DFT results

| crystal | symmetry | system | method | remark | net magnetization [μB/atom] | expt. |
|---|---|---|---|---|---|---|
| CoP$_{2}$O$_{6}$ | P4$_{2}$/mnm, No. 136 | - | PBE+U | - | 0.33 | - |
| Na2MnF6 | Fm-3m | - | DFT-r2SCAN | - | 0.33 | - |
| Fe$_{3}$CoPtNi | P4mm, No. 99 | - | DFT-r2SCAN | - | 1.97 | - |
| LaFeLu$_{2}$O$_{6}$ | Amm2, No. 38 | - | SCAN | - | 0.50 | - |
| CoAl | P63/mmc | on the lattice of CoCu | DFT-PBE | doubtful | 0.04 | - |
| CoCrO$_{4}$ | Pnma, No. 62 | - | DFT-r2SCAN | - | 0.50 | - |
| VSi | F$\bar{4}$3m, No. 216 | - | DFT-PBEsol | - | 0.28 | - |
| Co3B | P-3m1 | - | DFT-PBE | - | 0.75 | Co3B (Pnma): saturation moment per atom = 0.84 μB (printed per 3d atom) |
| Fe$_{7}$Co$_{4}$Pt$_{3}$ | P4/mmm, No. 123 | - | DFT-r2SCAN | - | 2.14 | - |
| LaCo$_{2}$As$_{2}$ | I4/mmm, No. 139 | +3% (001) biaxial strain, out-of-plane dimension fixed | DFT-PBEsol | - | 0.35 | unstrained LaCo2As2 (I4/mmm): saturation moment per atom = 0.2 μB (single crystal, 2 K, magnetization against field) |
| Fe$_{3}$CoPt$_{3}$Ni$_{5}$ | Pmm2, No. 25 | under biaxial strain of +3% in the (001) plane | DFT-r2SCAN | - | 1.37 | - |
| MnFeCo3Ni3 | P-4m2 | - | SCAN | - | 1.65 | - |
| CdMnSeTe | P3m1 | on the lattice of CdZnSeTe | DFT-r2SCAN | - | 1.25 | - |
| Fe$_{2}$Co$_{4}$AgSi | R$\bar{3}$m, No. 166 | - | DFT-PBE | - | 1.23 | - |
| LaMn$_{3}$F$_{15}$ | R3m, No. 160 | - | DFT-r2SCAN | - | 0.16 | - |
| CoFe3B4 | Pm | - | revPBE | - | 0.44 | - |
| MnFe$_{4}$Co$_{3}$ | Pm, No. 6 | -1.5% axial strain in the [001] direction | DFT-PBEsol | - | 2.14 | - |
| ZnNi2O4 | Imma | -1.5% uniaxial strain along [100] | DFT-PBE | - | 0.14 | - |
| Ca$_{7}$Fe$_{4}$Pb$_{13}$ | P4/m, No. 83 | - | DFT-PBE | - | 0.36 | - |
| CaLa2Co2 | C2/c | - | DFT-PBE | - | 0.00 | - |
| TiFe$_{3}$B$_{4}$ | Pm, No. 6 | - | DFT-PBE | - | 0.62 | - |
| Ba$_{4}$Y$_{2}$Co$_{6}$O$_{13}$ | Fmmm, No. 69 | - | PBE+U | - | 0.00 | - |
| IrCo3GeSi3 | Pm | - | DFT-r2SCAN | - | 0.16 | - |
| Cr$_{3}$Se$_{4}$ | - | two-dimensional crystal, uniaxially strained by -1% along a shortest lattice vector | PW91 | - | 1.43 | - |
| La$_{2}$CoCuSb$_{4}$ | P$\bar{4}$m2, No. 115 | - | SCAN | - | 0.24 | - |
| SrVO$_{2}$Se | P4/mmm, No. 123 | lattice parameters set to SrNbO$_{2}$Se values | DFT (LDA) | doubtful | 0.18 | - |
| H$_{2}$FeO$_{2}$ | - | two-dimensional crystal, ε$_{biax}$ = +0.5% in plane | DFT-PBEsol | - | 0.80 | - |
| FeTaP$_{2}$ | Pnma, No. 62 | - | DFT-PBE | - | 0.01 | - |
| TiVO$_{4}$ | Cmmm, No. 65 | - | AM05 | - | 0.17 | - |
| Na₂AgMnF₆ | Fm3̄m | - | DFT-PBEsol | - | 0.40 | - |
| HfCo$_{3}$C$_{4}$ | P6$_{3}$/m, No. 176 | - | DFT-PBE | - | 0.00 | - |
| NbNi$_{9}$Zn$_{2}$ | P4/mmm, No. 123 | - | DFT-PBE | - | 0.14 | - |